Calculated properties

When SnVS4 (space group Cmmm) (pressurized to 1.5 GPa) is calculated with GGA-PBE, the electronic density of states near the Fermi level (within about 0.2 eV) is 0.363 states/eV per atom, the spin polarisation near the Fermi level is 64.92 % and the highest spin magnetic moment among all atomic sites is 1.156 μB. We ran GGA-PBEsol on WTiAs2 (space group Imm2) ((010) biaxial strain, ε = -0.5%) and found that its lattice parameter a is 3.312 Å, its b-axis length is 3.407 Å, its lattice constant c is 11.34 Å, its crystallographic density D_x is 9.904 g/cm3, its average distance from each atom to its closest neighbor is 2.532 Å and its minimum first-shell distance around As is 2.524 Å. When SnZnN2 (space group R3m) ((0001) biaxial strain, ε = -1%) is calculated with r²SCAN, the average volume per atom is 13.4 Å³ per atom. We ran PET-OMat-S (machine-learned potential) on Ti2TaZrGe2Si6 (space group C2) and found that its lowest q = 0 optical phonon frequency ν_opt (minus sign if imaginary) is 128.5 cm⁻¹. When Co2LaAs4 (space group Fddd) is calculated with GGA-PBE, the highest spin magnetic moment among all atomic sites is 0.510 μB. When a two-dimensional crystal of Sn3Se5S is calculated with GGA-PBEsol, the calculated lowest direct band-gap energy E_dir is 1.143 eV. We ran LDA on Sn6Mn6Sc (space group P6/mmm) and found that its electronic density of states near the Fermi level (within about 0.4 eV) is 0.679 states/eV per atom, its spin polarisation near the Fermi level is -6.11 % and its highest spin magnetic moment among all atomic sites is 2.180 μB. In the lab, it shows an ordered moment of 2.19 μB (for Mn, 2 K, neutron diffraction). We ran r²SCAN on Ru3Pd2Ge2Si3 (space group Cmmm) (at 4.5 GPa) and found that its average volume per atom is 13.2 Å³ per atom. We ran HSE06 on GeZn6O7 (space group C2/m) and found that its calculated lowest direct band-gap energy E_dir is 2.614 eV. When Ag2Ru (space group Fm-3m) is calculated with PET-OMat-S (machine-learned potential) (remark: without LO-TO splitting), the maximum zone-center phonon frequency (no LO-TO splitting) is 175 cm⁻¹. When SnPtSe4 (space group C2/m) (+2.4% biaxial strain in the (100) plane, other dimensions held) is calculated with PBE+D3(BJ), the average distance from each atom to its closest neighbor is 2.583 Å, the minimum first-shell distance around Se is 2.537 Å and the longest Se–neighbour distance in the first coordination sphere is 2.754 Å. When wurtzite ZnO ((0001) biaxial strain, ε = -3%) is calculated with B3LYP, the calculated lowest direct band-gap energy E_dir is 2.865 eV. In experiments on unstrained ZnO (wurtzite, P63mc), the band gap is 3.2 eV. We ran PBE+D3 on AlInO3 (space group Cc) (+1.5% [010] uniaxial strain) and found that its conduction-band effective mass is 0.38 m_e. When SnGeSTe (space group R3m) is calculated with rev-vdW-DF2, the lowest q = 0 optical phonon frequency ν_opt (minus sign if imaginary) is 64.95 cm⁻¹. When MoPtTe4 (space group P-6m2) (+2% (0001) biaxial strain, out-of-plane dimension fixed) is calculated with rev-vdW-DF2, the calculated band-gap energy is 0.00 eV. When alpha-AlF3 (space group R-3c) is calculated with HSE06@PBE, the calculated lowest direct band-gap energy E_dir is 10.49 eV. In the lab, it shows a band gap of 11.0 eV (approximate value).